Computed values

1. SrCa3Li2 (No. 99): PET-MAD-S 1.6 (machine-learned potential) volume 37 Å³/atom
2. CuAg4In3 (P-6m2): DFT (r2SCAN) volume 20 Å³/atom
3. VNb6In (No. 200): SOGGA11 volume 18 Å³/atom
4. InGa3N4 (No. 38), biaxial ε∥ = +1%, (001) plane: DFT (PBEsol) volume 12 Å³/atom
5. HfCuGeSi (No. 129): r2SCAN+SOC volume 16 Å³/atom
6. B-type Sc2O3: rigid-ion Morse (force field) volume 12 Å³/atom; vs measured: Sc2O3 (Ia-3): volume = 11.96 Å³/atom (diffraction)
7. CsHS (No. 160): DFT (PBEsol) volume 29 Å³/atom
8. Nb3C2 (No. 12): DFT (r2SCAN) volume 13 Å³/atom
9. LaCdAsO (No. 129): SevenNet-0 (machine-learned potential) volume 21 Å³/atom
10. LuSeF (Cmcm): DFT (r2SCAN) volume 21 Å³/atom
11. ZrNb4VN6 (R3): DFT (r2SCAN) volume 11 Å³/atom
12. TaRuAs (No. 216): DFT (r2SCAN) volume 17 Å³/atom
13. zinc-blende GaP (No. 216): BEEF-vdW volume 21 Å³/atom; vs measured: volume = 20.24 Å³/atom (diffraction)
14. MoAl4 (No. 87): r2SCAN+SOC volume 15 Å³/atom
15. GaN (Cmc21): DFT (PBEsol) volume 11 Å³/atom; vs measured: GaN (P63mc): volume = 11.52 Å³/atom (diffraction)
16. L12 MnNi3 (No. 221), biaxial ε∥ = +1.6%, (001) plane: DFT (r2SCAN) volume 11 Å³/atom; vs measured: unstrained MnNi3 (Pm-3m): volume = 11.60 Å³/atom (diffraction)
17. Y2WMo (P4mm): DFT (LDA) volume 21 Å³/atom
18. Sc2Ga (No. 139): DFT (LDA) volume 19 Å³/atom
19. AgHS (No. 39), biaxial ε∥ = +0.75%, (100) plane: rVV10 volume 19 Å³/atom
20. CaMgPd2Ga2 (P-3m1): GAM (remark: doubtful: it relaxed to a cell whose proportions differ from the given one's by over 8%) volume 20 Å³/atom
21. Ca2MnO3 (No. 71): DFT (PBEsol) volume 12 Å³/atom
22. La2Zn2PSbO2 (P4mm), +3% uniaxial strain along [100]: r2SCAN+SOC volume 20 Å³/atom
23. CsRbCu2BrCl3 (No. 8): PET-MAD-S 1.6 (machine-learned potential) volume 28 Å³/atom
24. Sr2AuP (No. 225): DFT (r2SCAN) volume 27 Å³/atom